Simulation summary

Q: What does PBEsol give for BiIn₂Ni₅ (I4/mmm)?
A: The volume is 14.4 Å³ per atom.

As measured, unstrained NiGe (Pnma) has a volume of 13.40 Å³/atom (diffraction).
Q: What does PBEsol give for nickel germanide (C2/m) ((001)-plane biaxial strain: +1.5%)?
A: The volume is 13.4 Å³ per atom.

Task: estimate the EAM (force field) result for NiPdPtFe (Pmm2) ((100)-plane biaxial strain: -3.6%).
Answer: volume 12.5 Å³ per atom

Task: estimate the r²SCAN result for Pb3ZnSTe3 (R3m).
Answer: volume 38.3 Å³ per atom

In the lab, Ru2USi2 (I4/mmm) shows a volume of 17.16 Å³/atom (diffraction).
Task: estimate the LDA+U result for Ru₂USi₂ (I4/mmm) (remark: not the ground state).
Answer: volume 15.6 Å³ per atom

In experiments on CdTiO3 (Pna21), the volume is 11.03 Å³/atom (diffraction).
Task: estimate the MACE-MPA-0 (machine-learned potential) result for cadmium titanate (Pmc2₁).
Answer: volume 11.4 Å³ per atom

Task: estimate the PBEsol result for Sc3InB2N6 (Amm2).
Answer: volume 10.4 Å³ per atom

Task: estimate the PBEsol result for NbW6Al (P4/mmm) (+1.6% biaxial strain in the (001) plane).
Answer: volume 16.0 Å³ per atom

Task: estimate the r²SCAN result for BaHfSn2O6 (P4mm).
Answer: volume 14.1 Å³ per atom

Task: estimate the PBEsol result for In2Ga3P2Sb3 (R3m).
Answer: volume 27.3 Å³ per atom

Experimentally, unstrained KTaO3 (Pm-3m) has a volume of 12.69 Å³/atom (298 K, diffraction).
Q: What does MACE-MPA-0 (machine-learned potential) give for KTaO3 (Pm-3m) (+1% biaxial strain in the (110) plane)?
A: The volume is 13.3 Å³ per atom.

Task: estimate the r2SCAN+rVV10 result for Ba₅Se₂I₆ (C2/m).
Answer: volume 45.9 Å³ per atom